r2SCAN predicts that MgCu2 (Fd-3m) has a V/N of 14.0 A^3/atom. In experiments on MgCu2 (Fd-3m), the volume is 14.42 Å³/atom (diffraction).
PBEsol predicts that rhombohedral BaTiO3 (R3m) has a V/N of 12.7 A^3/atom. In the lab, BaTiO3 (R3m) shows a volume of 12.83 Å³/atom (diffraction).
r2SCAN predicts that AlGa2Ru (P42nm) has a V/N of 17.5 A^3/atom.
r2SCAN predicts that Ti3InN (Pm-3m) has a V/N of 14.8 A^3/atom.
r²SCAN+rVV10 gives chalcopyrite GaInSb2 a V/N of 31.4 A^3/atom.
r2SCAN gives LaTlO3 (Pnma) a V/N of 15.2 A^3/atom.
r2SCAN gives BeMgSi2As4 (I-42m) a V/N of 21.0 A^3/atom.
r2SCAN gives ZnNa2F4 (Pbam) a V/N of 11.9 A^3/atom.
r2SCAN predicts that Zn2Be5Cu5 (P4mm) has a V/N of 10.2 A^3/atom.
r2SCAN gives Nb11ZrN (P4/mmm) (non-spin-polarized) a V/N of 17.3 A^3/atom.
r2SCAN gives Bi6CaS4 (R-3m) a V/N of 30.1 A^3/atom.
r2SCAN predicts that ZnPb3O4 (I-43m) has a V/N of 15.4 A^3/atom.
r2SCAN predicts that Ir2Sr3O8 (P-6) has a V/N of 14.2 A^3/atom.
HSE06 predicts that Cu3KO2 (C2/m) has a V/N of 18.8 A^3/atom.
rev-vdW-DF2 gives Sr2Te5Cl2 (P21/c) a V/N of 30.9 A^3/atom.
PBEsol predicts that Au3Cu2Ca (P6/mmm) has a V/N of 18.0 A^3/atom.
r2SCAN gives SiO2 (P6122) a V/N of 15.2 A^3/atom. Measurements on SiO2 (P3221) find a volume of 12.55 Å³/atom (diffraction).
r2SCAN predicts that IrYH6 (F-43m) has a V/N of 10.0 A^3/atom.
r²SCAN+rVV10 predicts that RhKTe2 (R-3m) has a V/N of 27.7 A^3/atom.
r2SCAN gives Mg2Li2SiTe (R-3m) a V/N of 22.0 A^3/atom.
HSE06 predicts that MoB2O6 (C2) has a V/N of 16.6 A^3/atom.
r²SCAN+rVV10 predicts that BaGe2Se5 (Fd-3m) has a V/N of 29.9 A^3/atom.
r2SCAN gives GaCo3Fe8 (P4/mmm) a V/N of 11.7 A^3/atom.
r2SCAN gives Sr2La2CdZnTl2 (P-4m2) a V/N of 31.0 A^3/atom.
r2SCAN gives Au2AgGe2Si3P6 (I-42m) a V/N of 18.8 A^3/atom.
HSE06 predicts that Cu2SrSiTe4 (I-42m) has a V/N of 29.5 A^3/atom.
r2SCAN predicts that Ge2SiO6 (P42/mnm) has a V/N of 8.8 A^3/atom.
r²SCAN+rVV10 predicts that W2HfO8 (Cmmm) has a V/N of 14.4 A^3/atom.
HSE06 predicts that AuCa2P (R-3m) has a V/N of 27.3 A^3/atom.
HSE06 predicts that Ge17Se3 (Pmma) has a V/N of 25.6 A^3/atom.
HSE06 predicts that Li2NaK3P18 (P1) has a V/N of 25.9 A^3/atom.
r2SCAN gives VO2 (C2/m) a V/N of 10.3 A^3/atom. As measured, VO2 (P21/c) has a volume of 9.84 Å³/atom (diffraction).